Calculated properties

[PBEsol+DMFT] CrP2 (C2/m), (100) slab, film 10.6 angstroms in thickness: maximum long-time d-shell magnetic moment in the paramagnetic phase = 0.361 μB, maximum short-time (τ = 0) d-shell moment = 1.954 μB, quasiparticle mass renormalisation = 1.260
[hybrid DFT (HSE06)] LaIr2GeSi (I4mm), (100) surface, 16.5 Å film: electronic density of states near the Fermi level (within about 0.2 eV) = 0.341 states/eV per atom
[MACE-MPA-0 (machine-learned potential)] Ti3Ge2 (P4/mbm), (100) slab, film 6.7 angstroms in thickness: specific surface energy = 2.1 J/m²
[hybrid DFT (HSE06)] CaPdAgSi2 (I-4m2), (100) slab, film 4.2 angstroms in thickness: calculated bandgap = 0.0 eV
[hybrid DFT (HSE06)] BaPd6Sb4 (P-6m2), Sb-site Bi (9-fold site), 1 out of 12: substitution energy = 0.6 eV
[DFT (r2SCAN)] MgPt2Ga (P4/mmm), neutral Pt vacancy, 32-atom cell, from the pure elements: E_form = 1.8 eV
[r²SCAN+rVV10] Co3CuAl4 (P4/mmm), (110) slab, film 8.0 angstroms in thickness: calculated bandgap = 0.0 eV
[PBEsol+DMFT] MnHgTe2 (R-3m), Hg-site Ga, 1 out of 7: maximum long-time d-shell magnetic moment in the paramagnetic phase = 3.390 μB, maximum short-time (τ = 0) d-shell moment = 3.571 μB
[DFT-PBEsol] Ta5Ru6Pt (Immm) (remark: without LO-TO splitting): top zone-centre optical mode = 237 cm-1
[DFT (r2SCAN)] Nb3CoSb (P21/m): mean interatomic distance between antimony and its 9 nearest neighbouring atoms = 2.923 Å
[HSE12s] TiNb3C2P2 (P3m1), (11-20) surface, 4.9 Å film: workfunction = 4.2 eV
[vdW-DF3-opt1] BaMo3Se3 (P63/m), (0001) slab, film 11.2 angstroms in thickness: workfunction = 3.4 eV
[PET-OMat-S (machine-learned potential)] V2Al3 (P4132): longitudinal sound velocity vl (polycrystalline) = 7.206 km/s, polycrystalline transverse sound velocity = 3.949 km/s, θD from elastic constants = 532.5 K
[rVV10] VBr2I (Cmcm): electronic density of states near the Fermi level (within about 0.4 eV) = 0.618 states/eV per atom, electron spin polarization in an energy window around EF = 92.31 %, largest single-site spin moment (m_max) = 1.897 μB
[HSEsol] BaMg2Au, (001) film, about 13 Å thick (on the ordered crystal's own axes): electronic density of states near the Fermi level (within about 0.2 eV) = 0.445 states/eV per atom
[r²SCAN+SOC] hexagonal WO3 (P6/mmm), W-site Mn, 1 out of 6 (remark: doubtful: the moment doesn't fit the electron count, so bands are partly filled on this k-mesh): calculated largest eigenvalue gap in the neighborhood of the Fermi level = 0.560 eV, calculated occupied-unoccupied gap = 0.000 eV [observed: WO3 (P6/mmm): band gap = 2.81 eV (nanostructure, UV-vis diffuse reflectance)]
[PBEsol+D3] CuCd2InS4 (I-42m), (100) slab, film 14.1 angstroms in thickness (remark: doubtful: it includes the strain energy of another functional's geometry): specific surface energy = 1.2 J/m²
[DFT (r2SCAN)] Sc4AgCu2Zn (R-3m), neutral Zn-site vacancy, cell size N_atoms = 32: electronic density of states near the Fermi level (within about 0.4 eV) = 0.791 states/eV per atom
[HSEsol+SOC] W2TiMoSe8 (Pmm2), Se-site Te (next to 1 Ti and 2 W), 1 out of 16 (remark: doubtful: the average over energy may be far from the value at the Fermi level itself, and can even change the other way): electronic density of states near the Fermi level (within about 0.4 eV) = 0.204 states/eV per atom
[DFT (r2SCAN)] NaTeAsO5 (P-1): volume = 14 A^3/atom
[DFT (r2SCAN)] Gd3CI3 (P21/m), Gd-site Y (3-fold site), 1 out of 12: electronic density of states near the Fermi level (within about 0.4 eV) = 0.317 states/eV per atom, electron spin polarization in an energy window around EF = -23.52 %, net spin magnetic moment per cell = 79.31 μB, largest single-site spin moment (m_max) = 6.893 μB
[vdW-DF-C09] PdTl2Br2Cl4 (I4/mmm), (100) slab, film 13.9 angstroms in thickness: valence band maximum below the vacuum level = 6.9 eV
[r²SCAN+D3(BJ)] ordered Hf0.8Zr0.2Se1.6Te0.4 (P3m1), neutral Se-site vacancy (site 5 of 8), cell size N_atoms = 45: average outward displacement of the defect's nearest neighbors = 0.335 Å, largest host-atom relaxation distance = 0.359 Å
[TM] ZrPdIn5 (P4/mmm) (remark: doubtful: it includes the strain energy of another functional's geometry): E_f = -0.3 eV/atom
[r²SCAN+SOC] Ti9In3O2 (P-3m1): electronic density of states near the Fermi level (within about 0.4 eV) = 0.978 states/eV per atom
[optB88-vdW] Y2PtSi3 (P6/mmm), Y-site Zr (next to 12 Si), 1 out of 8 (remark: doubtful: it includes the strain energy of another functional's geometry): substitution energy = 0.9 eV
[DFT (r2SCAN)] In2GeSiO7 (Cm), neutral Ge-site vacancy, cell size N_atoms = 44: calculated largest eigenvalue gap in the neighborhood of the Fermi level = 1.223 eV, calculated occupied-unoccupied gap = 1.223 eV
[DFT-PBEsol] Ag2ZnF5 (Cmcm), (001) surface, 5.3 Å film: calculated bandgap = 0.0 eV
[hybrid DFT (HSE06)] double perovskite LiLa2SbO6, (010) slab, film 8.6 angstroms in thickness: mean nearest-neighbor separation = 2.021 Å, z_max − z_min of the slab's atomic positions = 7.799 Å, minimum interatomic distance = 1.912 Å
[hybrid DFT (HSE06)] VIn3O6 (R3): net magnetization = 0.2 μB per atom
[DFT-PBEsol] Rh3Co7 (Amm2), (110) slab, film 5.8 angstroms in thickness: net magnetization = 1.5 μB per atom
[hybrid DFT (HSE06)] Mo2VSnS8 (P3m1), Mo-site In (site 1 of 2), 1 out of 6 (remark: doubtful): net spin magnetic moment per cell = 3.759 μB